Task: estimate the DFT (r2SCAN) result for As₂B₃Sb (space group P3m1) (-2.25% biaxial strain in the (10-10) plane, other dimensions held).
Answer: calculated band gap E_g 0.64 eV

Q: What does DFT (PBEsol) give for wurtzite CdS (+2% uniaxial strain along [11-20])?
A: The softest optical mode frequency at q = 0 (negative if unstable) is 42.59 cm⁻¹, the directionally averaged lattice thermal conductivity κ_L at 300 K is 13.90 W/mK, the lattice contribution to the thermal conductivity normal to the c axis at 300 K is 13.90 W/mK, the lattice contribution to the c-axis thermal conductivity at 300 K is 13.90 W/mK and the average lattice thermal conductivity of the isotopically pure crystal at 300 K is 14.62 W/mK.
Experiment gives unstrained CdS (P63mc) a thermal conductivity of 20 W/(m K) (283 K, handbook value). Experiment gives unstrained CdS (greenockite, P63mc) a thermal conductivity of 14 W/(m K) (in the basal plane) and a thermal conductivity of 16 W/(m K) (along c).

Task: estimate the rSCAN result for As₂GeK₂ (space group Ibam) (remark: doubtful: it includes the strain energy of another functional's geometry).
Answer: formation enthalpy -0.50 eV per atom

Task: estimate the r2SCAN+rVV10 result for theta-MnN (space group I4/mmm) (+1.5% uniaxial strain along [110]).
Answer: density of states N(E) averaged over approximately E_F ± 0.4 eV 0.299 states/eV per atom, largest on-site spin moment 3.432 μ_B, energy difference ΔE with respect to the unstrained lattice 1.508 meV/atom and uniaxial stress (tension positive) 3.450 GPa
Experiment gives unstrained MnN (θ, tetragonally distorted rocksalt, I4/mmm) an ordered moment of 3.3 μB (for Mn, 298 K, neutron powder diffraction).